First-principles data

CsKPdBr4 (I-4m2) by HSE06 => volume 40.5 Å³ per atom
Co2Zn2Ge (P-3m1) by r²SCAN => volume 13.3 Å³ per atom
LaNi4Cu (F-43m) by PBEsol => formation energy -0.15 eV per atom [experiment: LaNi4Cu (P6/mmm): formation enthalpy -143.1 kJ/mol (298 K)]
Rb3Al2GaBi3H3 (R3) by HSE06 => calculated band gap 0.88 eV
Cr5Pb (Cmmm), keeping the V5Pb lattice by r²SCAN (remark: doubtful) => density of states within about 0.2 eV of the Fermi level 0.532 states/eV per atom, spin polarisation near the Fermi level 8.03 %, largest spin moment on one atom 3.120 μB
TiGe2O6 (P-31m) by rigid-ion Morse (force field) => bulk modulus 241 GPa
ordered NiS0.5Te0.5 (P-4m2) by r²SCAN => formation energy -0.28 eV per atom
La6As2SbBi2P (C2/m) by r²SCAN => density of states within about 0.4 eV of the Fermi level 0.147 states/eV per atom, highest zone-centre vibration of the computed cell 207.0 cm⁻¹, energy of mixing from La6As2SbBi3 and La6As2SbP3 in the C2/m structure 11.30 meV/atom
Ca2O2BrCl2 (C2/m) by optB86b-vdW (remark: doubtful: it includes the strain energy of another functional's geometry) => energy of mixing from Ca2O2Cl3 and Ca2O2Br3 in the C2/m structure -25.43 meV/atom
TiMnAu4 (C2/m) by PBEsol => lowest optical phonon at the zone centre (negative if imaginary) 65.25 cm⁻¹
Ba2ZrSnO6 (R-3) by HSE06 => volume 14.3 Å³ per atom
PbSnSe2 (P4/mmm) by r²SCAN+SOC => volume 28.2 Å³ per atom
Zn4SnGe3N8 (P1) by r²SCAN => calculated band gap 1.72 eV
HfNbAsP (P63mc) by PBEsol (remark: without LO-TO splitting) => highest zone-center phonon frequency 414 cm⁻¹
TiCuZnAl (Pmmm), keeping the TiAuZnAl lattice by PBEsol (remark: without LO-TO splitting) => highest zone-center phonon frequency 320 cm⁻¹
BI3 (P63/m) by DD-RSH-CAM => calculated smallest direct gap 5.467 eV
CsTlCu2Br2Cl2 (C2) by r²SCAN+SOC => mean electron effective mass 0.94 electron masses
LiHg2TlSe2S2 (C2) by optB88-vdW => formation energy -0.45 eV per atom
KPrS2 (R-3m) by HSE06 => largest spin moment on one atom 1.975 μB
VRuNi2 (P4/mmm) by HISS => volume 11.4 Å³ per atom
PbFCl-type LaSF by PET-OMAD-S (machine-learned potential) (remark: without LO-TO splitting) => highest zone-center phonon frequency 276 cm⁻¹
SnC (P42/mnm) by r²SCAN => volume 16.9 Å³ per atom
Cu2CdSiS4 (Pc), on the lattice of Cu2ZnSiS4 by r²SCAN+rVV10 => calculated band gap 1.97 eV [experiment: unstrained Cu2CdSiS4 (Pmn21): band gap 2.52 eV (powder, UV/Vis/NIR diffuse reflectance)]
TaMo7 (Cmmm) by PET-OMAD-S (machine-learned potential) => shear modulus (Hill average) 89.32 GPa, Young's modulus (Hill average) 239.4 GPa, Poisson's ratio (Hill average) 0.340, longitudinal speed of sound in a polycrystal 5.697 km/s, transverse speed of sound in a polycrystal 2.804 km/s, elastic Debye temperature 375.3 K
Mg2CdZnO4 (P-4m2) by PET-OMat-S (machine-learned potential) (remark: without LO-TO splitting) => highest zone-center phonon frequency 595 cm⁻¹
Cu2HgGeS2Te2 (Fmm2), +1.6% biaxial strain in the (010) plane by r²SCAN-L => volume 25.0 Å³ per atom
Ba3SrHf2Se8 (C2) by r²SCAN => density 5.203 g/cm³, mean distance to the nearest neighbour 2.700 Å, lattice constant a 11.36 Å, lattice constant b 8.069 Å, lattice constant c 10.37 Å, β of the conventional cell 91.61 °
ZrS3 (P21/m), ε_biax = -1.2% in the (001) plane by rev-vdW-DF2 => calculated band gap 0.88 eV [experiment: unstrained ZrS3 (P21/m): band gap 1.91 eV]
TiRhNiCu (Pmmm) by r²SCAN => formation energy -0.50 eV per atom
AgInSnTeSe3 (P1) by HSE06 => volume 30.7 Å³ per atom
HgZnSe2 (Pmc21) by PET-OMat-S (machine-learned potential) => lowest optical phonon at the zone centre (negative if imaginary) 22.71 cm⁻¹, mean lattice thermal conductivity at 300 K 1.205 W/(m K), mean lattice thermal conductivity at 300 K with a single isotope of each element 1.212 W/(m K)
Li4Pd4Ge (I4/mmm) by HSE06 => volume 13.8 Å³ per atom